According to rev-vdW-DF2, B20 MnGe has a DOS within ~0.2 eV of EF of 0.629 states/eV per atom, a spin polarization around the Fermi energy of 3.63 % and a largest local magnetic moment (spin contribution) of 2.053 Bohr magnetons. Experiment gives it an ordered moment of 1.81 μB (B20, for Mn, neutron powder diffraction).

According to DFT (r2SCAN), Co9Mg5Sb7 (space group P-6) has a computed band-gap energy of 0.00 eV.